Calculated properties

- HfTiN [#65], -3% biaxial strain in the (100) plane: DFT (LDA) electronic DOS in a window of about ±0.2 eV centered on the Fermi energy 0.439 states/eV per atom
- Heusler Ru₂FeSi: DFT-r2SCAN V/N 13 Å³ per atom
- MgHgZn₂Te₄ [#115], -1.5% uniaxial strain along [100]: DFT-r2SCAN orientationally averaged effective hole mass (harmonic average) 0.242 m₀, elastic strain energy 1.170 meV per atom, σ (uniaxial, tension positive) -0.796 GPa
- CdZn₂S₃ [#44], -0.5% biaxial strain in the (100) plane: DFT-PBE total (electronic + ionic) dielectric constant 10
- zinc-blende cadmium sulfide: DFT-r2SCAN Hill-averaged Poisson ratio 0.373, speed of sound (longitudinal, polycrystalline) 4.220 km/s, transverse acoustic velocity v_T in polycrystalline form 1.900 km/s, Debye temperature derived from elastic moduli 216.9 K [measured: CdS (P63mc): Poisson's ratio = 0.364 (isotropic average of measured elastic constants), longitudinal speed of sound = 4.5 km/s (single crystal, 300 K, piezoelectrically active mode), Debye temperature = 215 K (from elastic constants, low-temperature limit, T = 0); CdS (hexagonal, point group 6mm, P63mc): transverse speed of sound = 1800 m/s (single crystal, shear mode)]
- BiSbTe₃ [#156], +3% uniaxial strain along [11-20]: r2SCAN+D3(BJ) elastic strain energy 4.806 meV per atom, σ (uniaxial, tension positive) 1.506 GPa
- Ru2CuAl6 [C2/m]: DFT-PBE E_f -0.5 eV per atom
- ZrSnTe4 [P3m1], on the lattice of TiSnTe4: DFT-r2SCAN electronic DOS in a window of about ±0.2 eV centered on the Fermi energy 0.347 states/eV per atom
- TiAl [P-6m2], +1.6% biaxial strain in the (11-20) plane: DFT-r2SCAN (remark: without LO-TO splitting) maximum zone-center phonon frequency (no LO-TO splitting) 334 cm-1
- rock-salt PbSe [Fm-3m]: DFT (LDA) V/N 27 Å³ per atom [measured: volume = 28.67 Å³/atom (298 K, diffraction)]
- Cs₄CuNiF₈ [#123]: DFT-r2SCAN magnetic moment per atom 0.2 μB per atom
- Er (erbium) [#225]: LDA (VWN) (remark: not the ground state) electronic DOS in a window of about ±0.2 eV centered on the Fermi energy 15.29 states/eV per atom, mean Fermi velocity ⟨v_F⟩ 0.347 10⁵ m/s, spin polarisation in the vicinity of the Fermi level -92.49 %, largest local spin magnetic moment μ_spin 2.320 Bohr magnetons [measured: Er (hcp, P63/mmc): ordered moment = 9 μB (for Er, neutron diffraction)]